Nb2CoIrNi8 [P-4m2], -1.6% uniaxial strain along [100] by PET-OMat-S (machine-learned potential) -> volume per atom 12.1 Å^3/atom
CuCr2Se4 [Fd-3m], -2.25% uniaxial strain along [111] by PBEsol -> volume per atom 18.9 Å^3/atom; vs experiment: unstrained CuCr2Se4 (Fd-3m): volume = 19.72 Å³/atom (293 K, diffraction)
CuAu5In2 [Pmm2, #25], under biaxial strain of -1% in the (010) plane by PBEsol -> volume per atom 17.2 Å^3/atom
Sn4SeS3 [Pm, #6] by HSE06 -> volume per atom 25.5 Å^3/atom
TlYbS2 [P63/mmc] by HSE06 -> volume per atom 25.2 Å^3/atom
Y6As5S [C2/m, #12] by PET-MAD-S 1.6 (machine-learned potential) -> volume per atom 24.1 Å^3/atom
InGaCdO4 [R3m, #160] by r²SCAN+D3(BJ) -> volume per atom 12.6 Å^3/atom
Cs3RbNa2BiAs [P3m1, #156] by vdW-DF2 -> volume per atom 47.0 Å^3/atom
Cs2CaPb2Te4 [C2/m, #12] by r2SCAN -> volume per atom 41.9 Å^3/atom
C18H12N6NiS4 [P-1, #2], at p = 3 GPa by r²SCAN+rVV10 -> volume per atom 10.7 Å^3/atom; vs experiment: C18H12N6NiS4 (P-1) at ambient pressure: volume = 12.39 Å³/atom (15 K, diffraction)
SrGeP2O8 [C2/m, #12] by vdW-DF2 -> volume per atom 13.0 Å^3/atom; vs experiment: SrGeP2O8 (C2/c): volume = 12.17 Å³/atom (293 K, diffraction)
PdAu [R-3m, #166] by r2SCAN -> volume per atom 16.2 Å^3/atom